Computed values

r²SCAN+D3(BJ)-ATM gives trigonal HfLaNbO6 (P-31c) ((0001) in-plane biaxial strain of -0.5%) a calculated band gap of 4.3 eV.

DFT-PBEsol gives tetragonal GeS4Zn2 (I-42m) a calculated smallest direct gap of 2.349 eV.

r²SCAN+SOC gives tetragonal LuZr4 (I4/m) a density of states within about 0.2 eV of the Fermi level of 1.454 states/eV per atom.

OFR2 predicts that Mg3Y3AuSi2 (P-62m) has a calculated band gap of 0.0 eV.

AM05 gives monoclinic Ge2HfO8Pb (C2/m) a calculated smallest direct gap of 0.927 eV.

DFT-HSE06 predicts that tetragonal O3SrTi (sheared by +1.2% between the [110] and [001] axes) (remark: without LO-TO splitting) has a top optical phonon of 855 cm⁻¹. In experiments on unstrained O3SrTi (cubic perovskite, Pm-3m), the highest zone-centre phonon is 546 cm⁻¹ (earlier experimental reports).

MS2 predicts that orthorhombic NbO4W (Cmmm) has a calculated band gap of 0.0 eV.

HISS gives monoclinic CoCu4Ni (P2/m) (remark: doubtful: the cell isn't fully relaxed) a density of states within about 0.4 eV of the Fermi level of 0.239 states/eV per atom, a spin polarisation near the Fermi level of -8.19 %, a largest spin moment on one atom of 1.974 μB and an energy of mixing from NiCu2 and CoCu2 in the P-3m1 structure of -117.6 meV/atom.

DFT-PBEsol predicts that NaAuF2 (P63/mmc) has a volume of 13 Å³ per atom.

DFT-r2SCAN predicts that cubic CrF6Y (Fm-3m) (remark: without LO-TO splitting) has a top optical phonon of 651 cm⁻¹.

DFT-PBEsol predicts that orthorhombic AlPt4Ti (Cmmm) (using the TiCu4Al cell parameters) has a lowest optical phonon at the zone centre (negative if imaginary) of -105.6 cm⁻¹.

DFT-HSE06 predicts that tetragonal AgAuIn4 (P4/mmm) (remark: without LO-TO splitting) has a top optical phonon of 145 cm⁻¹.

DFT-PBEsol gives orthorhombic Mo5Ta3 (Amm2) a density of states within about 0.2 eV of the Fermi level of 0.543 states/eV per atom, a shear modulus (Hill average) of 103.5 GPa, a Young's modulus (Hill average) of 273.4 GPa, a Poisson's ratio (Hill average) of 0.321, a longitudinal speed of sound in a polycrystal of 5.450 km/s and a transverse speed of sound in a polycrystal of 2.801 km/s.

DFT-HSE06 gives Na2Te (P4/nmm) an energy of formation of -1.0 eV per atom. Experiment gives Na2Te (Fm-3m) a formation enthalpy of -349.4 kJ/mol (298 K).

DFT-PBEsol gives WCuNi2 (I-4m2) (remark: without LO-TO splitting) a top optical phonon of 264 cm⁻¹.

MGGAC predicts that tetragonal CeFe2Si2 (I4/mmm) has a density of states within about 0.2 eV of the Fermi level of 0.947 states/eV per atom.

AM05 predicts that tetragonal AgBaMg2Zn (I4mm) has a volume of 26 Å³ per atom.

MS2 predicts that tetragonal CdHgSe4Zn2 (P-42m) (remark: doubtful: it includes the strain energy of another functional's geometry) has an energy of formation of -0.5 eV per atom.

PET-OMAD-S+D3(BJ) (machine-learned potential) gives half-Heusler AsIrTi (F-43m) a bulk modulus of 216 GPa.

PET-MAD-S 1.6 (machine-learned potential) predicts that rhombohedral ordered Rb0.5K0.5F (R-3m) has a volume of 20 Å³ per atom.

r²SCAN+D4 gives rhombohedral AsIn7N2P4 (R3m) (uniaxial strain ε = -0.75% along [11-20]) a volume of 23 Å³ per atom.

r²SCAN+D3(BJ)-ATM gives VReS3Te (P3m1) (on the lattice of MoReS3Te) a density of states within about 0.2 eV of the Fermi level of 0.519 states/eV per atom, a spin polarisation near the Fermi level of -34.23 % and a largest spin moment on one atom of 0.852 μB.

DFT-r2SCAN predicts that LaYPtZn (Amm2) has a density of 8.259 g/cm³, a mean distance to the nearest neighbour of 2.883 Å, a lattice constant a of 4.520 Å, a lattice constant b of 4.023 Å, a lattice constant c of 10.80 Å and a mean distance from the Zn site to its 9 nearest neighbours of 3.018 Å.

DFT-HSE06 gives FePd2Al3 (P-3m1) (remark: not the ground state; doubtful) an energy of formation of -0.8 eV per atom.

DFT-PBEsol predicts that tetragonal CaCuMgSi2 (I-4m2) has an energy of formation of -0.4 eV per atom.

DFT-r2SCAN predicts that BaSbO2Cl (Cmcm) has a static permittivity of 10.

PET-MAD-S 1.6 (machine-learned potential) predicts that trigonal Al2AsGa2Sb3 (P3m1) has a lowest optical phonon at the zone centre (negative if imaginary) of 42.06 cm⁻¹.

optB88-vdW gives LaHI2 (R3m) a volume of 31 Å³ per atom.

AM05 gives rhombohedral ClSbSr2 (R-3m) a lowest optical phonon at the zone centre (negative if imaginary) of 71.99 cm⁻¹.

DFT-PBEsol gives trigonal C3NbTiW (P3m1) an elastic constant C33 of 310.8 GPa, an elastic constant C44 of 58.48 GPa, a Poisson's ratio (Hill average) of 0.372, a longitudinal speed of sound in a polycrystal of 6.255 km/s, a transverse speed of sound in a polycrystal of 2.828 km/s and an elastic Debye temperature of 402.8 K.

PET-MAD-S 1.6 (machine-learned potential) predicts that rhombohedral AlBGa3Sb5 (R3m) has a bulk modulus of 56 GPa.

SCAN gives rhombohedral MgPb3S5Sn (R3m) (remark: doubtful: it includes the strain energy of another functional's geometry) an energy of formation of -0.8 eV per atom.